DFT results

## Sc5SbTe4 (I4/m)
r2SCAN+SOC results
mean density of states in a window of roughly ±0.4 eV centred on EF: 0.700 states/eV per atom

## Ta2WMoO11 (R3m), atomically thin sheet, 1 layer
HSE06 results
electron effective mass m*: 0.61 m_e

## TaNb3Pd8 (Immm)
LDA results
mean density of states in a window of roughly ±0.4 eV centred on EF: 0.670 states/eV per atom

## CaAu2Al (Pnma)
PET-OMat-S (machine-learned potential) results
Voigt–Reuss–Hill shear modulus: 25.79 GPa
E_Hill: 68.88 GPa
Poisson's ratio (Voigt–Reuss–Hill average): 0.335
polycrystalline longitudinal elastic wave velocity vl: 3.365 km/s
polycrystalline transverse sound velocity: 1.675 km/s
elastic-constant Debye temperature TD: 203.4 K

## Ba2UCu2S5 (C2/m), neutral S vacancy (site 3 of 3), 30-atom cell
PBEsol results
maximum host-atom displacement: 0.533 Å

## BaZn2Bi2 (I4/mmm), (100) surface, 5.0 Å film
SOGGA results
remark: doubtful: it includes the strain energy of another functional's geometry
surface energy γ: 0.6 J m-2

## Fe3Co8Pd2 (C2/m)
SevenNet-0 (machine-learned potential) results
formation energy per atom: 0.0 eV per atom

## ErCuSi (P63/mmc), Lu substituting for Er, 1 in 8
PET-OMat-S (machine-learned potential) results
substitution energy: 0.1 eV

## β-selenium dioxide, Fe substituting for Se (site 1 of 2), 12.5% Fe
PBEsol+DMFT results
largest long-lived d-shell local moment in the paramagnetic state: 3.974 Bohr magnetons
instantaneous d-shell moment (maximum over sites): 4.082 Bohr magnetons

## CaMgP2Se6, atomically thin sheet
HISS results
electron affinity: 3.7 eV

## AgFeZr2F11 (C2/m)
r²SCAN results
calculated widest band gap in the vicinity of the Fermi level: 1.752 eV
calculated HOMO-LUMO gap: 1.242 eV

## InNbO4 (indium niobate) (C2/m), (001) slab, 13.3 Å film
HISS results
remark: doubtful: it includes the strain energy of another functional's geometry
surface energy γ: 1.0 J m-2

## Rh4Ge3Si (Pm), Pb substituting for Ge (site 3 of 3), 1 in 12
MACE-MPA-0 (machine-learned potential) results
substitution energy: 1.4 eV

## MnFePt2Ni2 (P1), Co substituting for Ni, 1 in 8
PBEsol results
lattice constant a: 2.657 Å
lattice parameter b: 4.418 Å
lattice parameter c: 6.340 Å
mean distance between the dopant and its 12 nearest neighbours: 2.605 Å
relative change in volume per atom: -0.085 %

## Fe2P (diiron phosphide) (Pnma)
PBEsol results
lattice constant a: 5.508 Å
lattice parameter b: 3.529 Å
lattice parameter c: 6.432 Å
mass density: 7.581 g cm⁻³
mean distance to the closest neighbouring atom: 2.162 Å
separation of the closest pair of atoms: 2.124 Å
experiment: a = 5.791, b = 3.552, c = 6.656 Å (powder XRD, on the paper's own axes), density = 6.86 g/cm³ (allabogdanite)

## SnPtO4 (Cmmm), (010) slab, 6.6 Å film
r²SCAN results
remark: doubtful
E_vac − EF: 6.4 eV